Zr5N2 (#15), (110) face / r²SCAN / work function Φ 3.43 eV
chalcopyrite AgInS2 (I-42d), neutral Ag vacancy / r²SCAN+rVV10 with the RPA's correction / Ag vacancy formation energy with RPA correction 1.24 eV
Cu4ZnP10 (#160) / r²SCAN / net magnetization 0.00 μB per atom
Mo3I8 (P-3m1) / r²SCAN+rVV10 / interlayer slip barrier per unit area 2.69 meV Å⁻² / interlayer sliding barrier (at the harder gap if there are two) 2.69 meV Å⁻²
CrOF (#59), (001) face / r²SCAN+U+rVV10 / IP 7.41 eV
CuAlP2Se6 (#146) / the study of doping limits (r²SCAN+rVV10, against HSE06's band edges) / n-type pinning energy below the CBM 1.29 eV
Ta2Ge (#62), B_i defect / r²SCAN / Eb of one added B atom -1.43 eV / ΔV_rel(B_i) 8.8 Å^3 / total magnetic moment of the cell with one extra B atom relative to the pristine cell 0.00 Bohr magnetons
Hg8Cd3TiTe12 (P1), (111) surface / r²SCAN+rVV10 / E_surf 0.30 J/m^2
Cs5Au6 (#65), (010) face / r²SCAN (remark: on the first side of (010), next to Au and Cs) / activation barrier Ea for H2(ads) dissociation calculated with the r2SCAN functional 0.57 eV / r2SCAN activation energy for H2 dissociation from the gas phase 0.51 eV / H2 dissociated-state energy with the fragments next to each other (r2SCAN meta-GGA) -0.36 eV / r2SCAN saddle-point energy for H2 dissociation 0.51 eV
Ni3Pt4Zn (#139), (114) face / r²SCAN / E_surf 1.68 J/m^2
Cu2ZnGeTe3S (#8), Cl_i defect / the study of a defect (r²SCAN+rVV10, against HSE06's band edges) / defect formation enthalpy at mid-gap EF under the growth conditions most favourable to the defect 2.22 eV / midgap interstitial formation energy E_form relative to the elemental phase 0.74 eV
pyroxene-type BiGaO3 / r²SCAN / compression modulus 94 GPa
Y3Fe2Ge7 (#12) / r²SCAN / E_f -0.48 eV per atom
Ca2Sn3O8 (C2/m) / r²SCAN+U, scaled to measurement / Eem(Mn²⁺) from r²SCAN+U 2.03 eV
YAgS2 (R3m) / r²SCAN+rVV10 / net magnetization 0.00 μB per atom
V2InC (#194) / PBEsol / D_calc 7.32 g/cc / decomposition energy (negative if stable) -25 meV per atom / DOS at the Fermi level 0.60 per eV per atom
Ra2Ca2Bi2S (#139) / r²SCAN+rVV10 / V/N 37.4 Å3/atom
FeSi2 (#180), non-spin-polarized / r²SCAN+rVV10 / E_f 0.07 eV per atom; vs experimental value: FeSi2 (Cmce): formation enthalpy = -18.6 kcal/mol (298 K)
UMoC2 (Pnma) / r²SCAN / V/N 12.7 Å3/atom; vs experimental value: volume = 12.54 Å³/atom (diffraction)
TlPdF6 (#2) / r²SCAN+rVV10 / D_calc 6.47 g/cc / decomposition energy (negative if stable) 58 meV per atom / cohesive energy (E_coh) 3.24 eV per atom
ZrTa2C2 (#71) / r²SCAN / computed Eg 0.00 eV
BaPd3Au2 (#191), (20-21) face / r²SCAN / work function Φ 3.80 eV
La2WN3 (#12) / r²SCAN / V/N 15.7 Å3/atom
C15 YFe2 (#227) / r²SCAN / average formation energy E_f for a vacancy set 1.47 eV
CuPtSbS3 (#19) / HSE06 / V/N 20.3 Å3/atom
Mn2Pd5Au5 (C2/m), (31-3) surface / r²SCAN+rVV10 / E_surf 1.57 J/m^2
SrLaNiRuO6 (#7) / HSE06 / computed Eg 2.61 eV
V2Cr2C3 (Cmcm) / r²SCAN / E_f -0.27 eV per atom
YHfB4 (Pmmm) / r²SCAN / specific surface energy of the easiest face in its most favourable termination 1.62 J/m^2 / WF of the most easily formed facet in its most stable termination 3.12 eV
Li3GdAs2 (#164) / r²SCAN / D_calc 5.11 g/cc / decomposition energy (negative if stable) -9 meV per atom / cohesive energy (E_coh) 3.56 eV per atom
CdAlSbS (R3m) / DD-r²SCANH with spin-orbit coupling / computed Eg 1.07 eV
α-Ta2C (P-3m1), (0001) surface / r²SCAN / work function Φ 4.95 eV